Calculated properties

formula; space group; case; method; remark; result; experiment
Mn2Ni3Si3; P21/m; -; DFT-r2SCAN; -; formation energy from the elements -0.46 eV/atom; -
Ag2MgO2; P-1; -; DFT-r2SCAN; -; cell volume per atom 14.1 Å³/atom; -
YMn2CmO3Se2; C222, no. 21; -; DFT-r2SCAN; -; "D_calc 6.95 g/cm^3; energy above the convex hull of competing phases 42 meV atom⁻¹; atomisation energy per atom 5.55 eV/atom"; -
Nb3NiSi2; P21/m; -; DFT-r2SCAN; -; magnetic moment per atom 0.00 μ_B/atom; -
CsLi5Te3; P42/mnm; no spin; HSEsol; -; "theoretical minimum vertical gap between the valence and conduction bands 2.55 eV; D_calc 3.78 g/cm^3"; -
YCo; R-3m, no. 166; -; DFT-r2SCAN; -; cell volume per atom 22.9 Å³/atom; -
In33As28S7; R3, no. 146; -; r²SCAN+rVV10; -; compression modulus 49 GPa; -
TiBe; Pm-3m, no. 221; (210)-oriented surface; DFT-r2SCAN; -; γ_surf 2.83 J/m²; -
La2S3; R-3c; -; r²SCAN+rVV10; -; magnetic moment per atom 0.00 μ_B/atom; -
Zr2GeO6; I4_1/a, no. 88; -; DFT-r2SCAN; -; cell volume per atom 10.8 Å³/atom; -
InOF; P21/m; -; r²SCAN+rVV10; -; "shear modulus 47.3 GPa; E 127 GPa"; -
NiTi2Te5; C2/m, no. 12; -; r²SCAN+rVV10; -; "D_calc 6.60 g/cm^3; energy above the convex hull of competing phases 66 meV atom⁻¹; atomisation energy per atom 4.02 eV/atom; electronic density of states at the Fermi level N(E_F) 0.46 per eV per atom"; -
CaYCuO3; P2_1/m, no. 11; -; DFT-r2SCAN; -; formation energy from the elements -2.74 eV/atom; -
ZrNb2Fe4Si; R3m, no. 160; double counting: fixed, bands: pbesol, kelvin: 600; PBEsol+DMFT at 600 K with a fixed double counting, paramagnetic; -; "energy gap from paramagnetic DMFT 0.0 eV; DMFT mass enhancement 1.95; Sommerfeld constant per formula unit calculated within DMFT 76.7 mJ/(mol K²); maximum persistent local magnetic moment along one axis in the paramagnetic state (DMFT) 0.90 μ_B; largest DMFT instantaneous on-site magnetic moment (z component) 1.96 μ_B"; -
SrLuCuTe3; Cmcm, no. 63; -; r²SCAN+rVV10; -; magnetic moment per atom 0.00 μ_B/atom; -
MgCr2C; P63/mmc; -; DFT-PBEsol; -; "shear modulus 104 GPa; E 248 GPa"; -
Mn2Zr3O8; P4_332, no. 212; -; r²SCAN+U; -; magnetic moment per atom 0.00 μ_B/atom; -
HBO2; Pca2_1, no. 29; (010)-oriented surface; DFT-r2SCAN; -; γ_surf 0.35 J/m²; -
Na2CdTe2; Ibam, no. 72; -; r²SCAN+rVV10; -; formation energy from the elements -0.86 eV/atom; -
AlPO4; P-43m, no. 215; (210)-oriented surface; DFT-r2SCAN; may be polar; γ_surf 2.56 J/m²; -
ordered InTe0.5Se0.5; Cm, no. 8; -; r²SCAN+rVV10; -; "shear modulus 13 GPa; E 34 GPa"; -
V2O5; Cmcm; -; r²SCAN+rVV10; -; "D_calc 3.75 g/cm^3; energy above the convex hull of competing phases 62 meV atom⁻¹; atomisation energy per atom 5.89 eV/atom"; V2O5 (Pmmn): density = 3.357 g/cm³, cohesive energy = 5.6292 eV per atom (0 K)
perovskite NdCrO3; -; -; r²SCAN+DMFT on the frontier bands at 600 K, paramagnetic; "4f levels left out; 4f moments left out"; "paramagnetic band gap from DMFT on the frontier bands 3.7 eV; frontier-band DMFT long-time local moment 3 μ_B"; optical gap = 3.1 eV (at room temperature, from a Tauc plot of absorption, on a polycrystal)
BaTiO; P-1, no. 2; -; DFT-r2SCAN; -; cell volume per atom 25.2 Å³/atom; -
MgSbTe; P-3m1, no. 164; -; r²SCAN+rVV10; -; "D_calc 4.45 g/cm^3; energy above the convex hull of competing phases 132 meV atom⁻¹; atomisation energy per atom 2.93 eV/atom; electronic density of states at the Fermi level N(E_F) 0.00 per eV per atom"; -
MgNi3Pd4; P4/mmm; (113) surface; DFT-r2SCAN; -; WF 4.52 eV; -
Ni4Co3V9C36Cl32; P1, no. 1; -; r²SCAN+rVV10; -; formation energy from the elements -0.83 eV/atom; -
Sr2Nb2O5; P2_1, no. 4; -; DFT-r2SCAN; -; magnetic moment per atom 0.00 μ_B/atom; -
NaCo2F6; P312, no. 149; -; r²SCAN+U; -; theoretical VBM–CBM gap 0.93 eV; -
ScNi2Al; Fm-3m; -; DFT-r2SCAN; -; "D_calc 5.81 g/cm^3; energy above the convex hull of competing phases -2 meV atom⁻¹; atomisation energy per atom 4.84 eV/atom; electronic density of states at the Fermi level N(E_F) 0.54 per eV per atom"; -
Mn5ZrO8; C222_1, no. 20; -; DFT-r2SCAN; -; "D_calc 4.99 g/cm^3; energy above the convex hull of competing phases 98 meV atom⁻¹; atomisation energy per atom 5.47 eV/atom"; -
BaCr2Te4; P-1, no. 2; -; DFT-r2SCAN; -; "D_calc 5.44 g/cm^3; energy above the convex hull of competing phases 25 meV atom⁻¹; atomisation energy per atom 3.49 eV/atom"; -